| crystal | symmetry | functional | remark | result | lab value |
|---|---|---|---|---|---|
| B2 PdAl | Pm-3m | PBEsol | not checked against measurements | electron-phonon coupling constant λ 0.444; transport electron-phonon coupling constant λ_tr 0.533; logarithmically averaged phonon energy ħω_log 13.4 meV | - |
| epsilon-Ti2N | - | RPBE | not checked against measurements | electron-phonon coupling constant λ 0.336; electron–phonon transport coupling parameter λ_tr for current along a 0.362; transport electron-phonon coupling constant λ_tr along c 0.343; logarithmically averaged phonon energy ħω_log 31.7 meV | - |
| Li2AuIn | F-43m, no. 216 | r²SCAN + SOC | not checked against measurements | electron-phonon coupling constant λ 0.462; transport electron-phonon coupling constant λ_tr 0.456; logarithmically averaged phonon energy ħω_log 10.0 meV | - |
| LiPtGa2 | Fm-3m, no. 225 | r²SCAN + SOC | not checked against measurements | electron-phonon coupling constant λ 0.503; transport electron-phonon coupling constant λ_tr 0.491; logarithmically averaged phonon energy ħω_log 11.0 meV | - |
| hcp Re | P6_3/mmc, no. 194 | PBEsol | not checked against measurements; the lattice has imaginary phonons at 295 K in one or more functionals | electron-phonon coupling constant λ 0.667; electron–phonon transport coupling parameter λ_tr for current along a 0.611; transport electron-phonon coupling constant λ_tr along c 0.694; logarithmically averaged phonon energy ħω_log 15.5 meV | electron–phonon coupling constant 0.46 (by McMillan's formula) |
| α-ThSi2-type LaSi2 | - | PBEsol | not checked against measurements | electron-phonon coupling constant λ 0.547; electron–phonon transport coupling parameter λ_tr for current along a 0.535; transport electron-phonon coupling constant λ_tr along c 0.517; logarithmically averaged phonon energy ħω_log 19.6 meV | - |
| stage-1 LiC6 | - | r2SCAN | not checked against measurements | electron-phonon coupling constant λ 0.346; electron–phonon transport coupling parameter λ_tr for current along a 0.364; transport electron-phonon coupling constant λ_tr along c 0.368; logarithmically averaged phonon energy ħω_log 95.5 meV | - |
| Al5W | P6322 | RPBE | not checked against measurements | electron-phonon coupling constant λ 0.171; electron–phonon transport coupling parameter λ_tr for current along a 0.166; transport electron-phonon coupling constant λ_tr along c 0.185; logarithmically averaged phonon energy ħω_log 24.0 meV | - |
| AlB2-type NbB2 | P6/mmm, no. 191 | r²SCAN + SOC | not checked against measurements | electron-phonon coupling constant λ 0.810; electron–phonon transport coupling parameter λ_tr for current along a 0.772; transport electron-phonon coupling constant λ_tr along c 0.822; logarithmically averaged phonon energy ħω_log 29.9 meV | electron–phonon coupling constant 0.36 (polycrystal, by McMillan's formula, McMillan formula from calorimetric Tc and Debye temperature) |
| C14 Laves phase Mg2Cu3Si | - | PBEsol | not checked against measurements | electron-phonon coupling constant λ 0.190; electron–phonon transport coupling parameter λ_tr for current along a 0.188; transport electron-phonon coupling constant λ_tr along c 0.176; logarithmically averaged phonon energy ħω_log 23.3 meV | - |